DFT results

formula, space group, system, method, remark, mean atomic volume [A^3/atom], experiment
Hf2PbSiO8, "I-4m2, no. 119", -, MACE-MPA-0 (machine-learned potential), -, 13, -
Sn2O3H2, "R-3, no. 148", -, rev-vdW-DF2, "doubtful: the cells may differ in a second way, such as a distortion that only some of them made, so their differences needn't come from the stated change", 13, -
platinum monoboride, "P63/mmc, no. 194", -, r²SCAN, -, 11, volume = 9.91 Å³/atom (diffraction)
WGa2, P63/mmc, -, MACE-MPA-0 (machine-learned potential), -, 16, -
ordered W0.5Mo0.5Al5, "P312, no. 149", -, LDA, -, 15, -
ordered WS0.25Se1.75, "Cm, no. 8", -, GFN1-xTB (tight binding), -, 19, -
NaAgNb2O6, "R3, no. 146", -, GGA-PBEsol, -, 12, -
TaNb3C4, Cmmm, -, GGA-PBE, -, 11, -
cubic magnesium germanide, -, -, LDA, -, 21, -
ordered Hf0.5Ti0.5N, "C2/m, no. 12", +1.6% biaxial strain in the (001) plane, MACE-MPA-0 (machine-learned potential), -, 11, -
In2ScGa2AlN6, "Cm, no. 8", -, GGA-PBEsol, -, 13, -
Eu2RhHg2Ge5, "Ibam, no. 72", -, PBE+U, -, 23, -
Ga3AsSb2, "P3m1, no. 156", -, CHGNet 0.3.0 (machine-learned potential), -, 28, -
AlBAs2, "R3m, no. 160", -, SCAN, -, 18, -
RhCo3Ni4Al8, "P4/mmm, no. 123", -, PET-OMat-S (machine-learned potential), -, 12, -
InAuSb2, "P3m1, no. 156", -, PET-OMat-S (machine-learned potential), -, 33, -
Al3Ni2, "R-3m, no. 166", +3% biaxial strain in the (11-20) plane, SevenNet-l3i5 (machine-learned potential), -, 14, -
Mg7SiN6, "Ibam, no. 72", -0.8% biaxial strain in the (001) plane, GGA-PBE, -, 11, -
Mg2Cd, "Cmcm, no. 63", +0.8% uniaxial strain along [010], GGA-PBE, -, 22, -
Co3Fe5, "Cmm2, no. 35", at 12 GPa, MEAM (force field), -, 11, -
ordered Cd0.5Zn0.5Se, "P3m1, no. 156", -, GGA-PBE, -, 26, -
hafnium disilicide, "I4/mmm, no. 139", -, r²SCAN, -, 16, HfSi2 (Cmcm): volume = 16.23 Å³/atom (diffraction)
full-Heusler NbFe2Al, -, -, PET-OMat-S (machine-learned potential), -, 13, -
ordered Ga0.5Al0.5BN2, "Cm, no. 8", Cm order with 46% unlike pairs, PET-MAD-S 1.6 (machine-learned potential), -, 8, -
sodium carbonate, "C2/m, no. 12", +2.4% biaxial strain in the (001) plane, LDA, -, 11, "unstrained Na2CO3 (C2/m): volume = 11.39 Å³/atom (110 K, diffraction)"
MoTiC2, "P-3m1, no. 164", -, LDA, -, 10, -
phi-AgIn2, "I4/mcm, no. 140", +0.8% biaxial strain in the (001) plane, r²SCAN, -, 23, unstrained AgIn2 (I4/mcm): volume = 22.17 Å³/atom (diffraction)
ordered Hf0.25Ti0.25Zr0.5O2, "Immm, no. 71", -, RPBE, -, 13, -
Si5C3Ge2, "Cm, no. 8", +2.4% uniaxial strain along [001], PET-OMat-S (machine-learned potential), -, 14, -
Ag2CuSn, "P21/m, no. 11", -, PET-OMAD-S (machine-learned potential), -, 17, -
Cd3In2GeO8, Cm, +0.75% biaxial strain in the (001) plane, GGA-PBE, -, 14, -
VSnS4, "P3m1, no. 156", -1% biaxial strain in the (0001) plane, PET-OMat-S+D3(BJ) (machine-learned potential), -, 20, -